Simulation summary

Task: estimate the PET-OMat-S (machine-learned potential) result for MgCd4S2Se3 in Imm2 ((001) biaxial strain, ε = +1.5%).
Answer: cell volume per atom 27.9 A^3/atom

Task: estimate the r2SCAN+rVV10 result for As2Se3 in P-3m1 (pressurized to 1 GPa).
Answer: calculated Eg (direct) 0.586 eV
As measured, As2Se3 (phase not stated) at ambient pressure has a smallest direct gap of 2.0 eV (single crystal, 300 K, optical absorption).

Task: estimate the DFT-r2SCAN result for La2TlO4F in C2/m.
Answer: elastic Debye temperature θD 336.8 K

Q: What does MACE-MPA-0 (machine-learned potential) give for LaInS2 in R-3m?
A: The incompressibility is 34 GPa.

Task: estimate the AM05 result for GeSi10C in P3m1 (-3% biaxial strain in the (0001) plane).
Answer: cell volume per atom 17.8 A^3/atom

Q: What does HSE06+D3(BJ) give for Sb2SnSe5 in P1 ((001) biaxial strain, ε = -1.6%)?
A: The calculated Eg (direct) is 2.221 eV.

Q: What does PBEsol+DMFT give for RuAg in Pm-3m?
A: The largest paramagnetic-state d-shell local moment at long times is 0.523 μ_B, the maximum equal-time d-shell moment is 1.695 μ_B and the mass enhancement factor is 1.503.

Q: What does DFT-r2SCAN give for Ir2Rh2Cu in Cm?
A: The cell volume per atom is 13.5 A^3/atom.

Q: What does DFT-PBEsol give for HfCu2 in P6/mmm (+1.5% biaxial strain in the (0001) plane) (remark: without LO-TO splitting)?
A: The maximum zone-center phonon frequency (no LO-TO splitting) is 229 cm⁻¹.

Task: estimate the DFT (LDA) result for Ca2AlTaO6 in Fm-3m.
Answer: electron band mass 0.72 m_0

Q: What does DFT-r2SCAN give for CaBeGe in F-43m?
A: The directional harmonic mean hole mass ⟨1/mh*⟩⁻¹ is 0.360 m_0.

Q: What does DFT-r2SCAN give for Ba3Sr3As2PBr3 in Cm (+1.2% biaxial strain in the (010) plane)?
A: The calculated bandgap energy is 1.64 eV.

Task: estimate the DFT-r2SCAN result for Na2YInO4 in P2/m (remark: without LO-TO splitting).
Answer: maximum zone-center phonon frequency (no LO-TO splitting) 524 cm⁻¹

Task: estimate the HISS result for AgSbAs2 in I-42d.
Answer: cell volume per atom 27.0 A^3/atom

Task: estimate the DFT-PBEsol result for CaYS2 in P4/mmm.
Answer: incompressibility 83 GPa

Q: What does DFT-r2SCAN give for Zr2CN in Pnnm?
A: The N(E) within ~0.2 eV of EF is 0.314 states/eV per atom.

Task: estimate the PET-OMAD-S (machine-learned potential) result for Cd3Hg2STe4 in R3m.
Answer: lowest ω_opt(Γ) (< 0 if imaginary) 15.35 cm⁻¹

Task: estimate the DFT-HSE06 result for ZnSnPAs in R3m.
Answer: cell volume per atom 24.2 A^3/atom

Task: estimate the DFT-HSE06 result for TaNb3As4P4 in P1.
Answer: formation energy from the elements -0.73 eV per atom

Q: What does HSE12 give for ZnGa7 in Fm-3m?
A: The calculated bandgap energy is 0.00 eV.

Q: What does DFT-HSE06 give for CsYHgSe3 in Cmcm?
A: The cell volume per atom is 32.2 A^3/atom.
Experimentally, it has a volume of 30.65 Å³/atom (153 K, diffraction).

Q: What does rVV10 give for In4N3Sb in Pmm2?
A: The cell volume per atom is 20.2 A^3/atom.

Q: What does SevenNet-0 (machine-learned potential) give for InAl3NSb3 in R3m (remark: without LO-TO splitting)?
A: The maximum zone-center phonon frequency (no LO-TO splitting) is 593 cm⁻¹.

Task: estimate the DFT-HSE06 result for NbVN in P4/nmm.
Answer: lowest ω_opt(Γ) (< 0 if imaginary) 146.0 cm⁻¹

Task: estimate the r2SCAN+rVV10 result for Ru2Co in C2/c.
Answer: cell volume per atom 12.5 A^3/atom

Q: What does DFT-PBEsol give for ZrNbCN in Pmma (remark: without LO-TO splitting)?
A: The maximum zone-center phonon frequency (no LO-TO splitting) is 704 cm⁻¹.

Task: estimate the DD-PBE0 result for Al2InGa2As5 in Cm ((010) biaxial strain, ε = -2.4%).
Answer: calculated bandgap energy 1.33 eV

Task: estimate the DFT-PBEsol result for Na2BeGeSe3S in P1 (+1.5% equibiaxial strain in (001), other strain components zero).
Answer: lowest ω_opt(Γ) (< 0 if imaginary) 62.63 cm⁻¹, ⟨ε∞⟩ 5.770 and static refractive index n(0) averaged over directions 2.402

Task: estimate the DFT-PBEsol result for HfMoWC2 in R3m (with the lattice vectors of HfTiWC2).
Answer: N(E) within ~0.2 eV of EF 0.674 states/eV per atom, unscreened plasma energy averaged over polarisation directions 4.809 eV, intraband plasma frequency ωp (E ∥ ab) 4.534 eV, c-axis Drude plasma frequency 5.318 eV, directionally averaged resistivity–mean free path product 8.998 10⁻¹⁶ Ω m² and ab-plane ρ × λ 9.807 10⁻¹⁶ Ω m²

Q: What does LAK give for MoVSi2 in P2/m (with the lattice vectors of TiVSi2)?
A: The calculated bandgap energy is 0.00 eV.

Q: What does DFT-HSE06 give for In5N2P2As in Imm2?
A: The calculated Eg (direct) is 0.295 eV.

Task: estimate the DFT-HSE06 result for Ba2AlBiO6 in Fm-3m.
Answer: calculated bandgap energy 1.46 eV